DFT results

r²SCAN gives zinc sulfide [P63mc] an a-axis length of 3.811 Å, a cell parameter along the c axis of 49.79 Å, a crystallographic density D_x of 4.135 g/cc, a mean nearest-neighbour distance of 2.333 Å and a closest interatomic contact involving zinc of 2.333 Å. Experimentally, it has a = 3.82, c = 50.08 Å (16-layer polytype, diffraction). Experimentally, ZnS (phase not stated) has a density of 4.1 g/cm³.

PBE gives PbCd3Se2Te2 [Pm] a cell volume per atom of 35 Å^3/atom.

PBE predicts that dhcp Al [P63/mmc] has a lowest ω_opt(Γ) (< 0 if imaginary) of 79.37 1/cm.

SevenNet-0 (machine-learned potential) predicts that SnSi2O6 [C222] has a cell volume per atom of 17 Å^3/atom.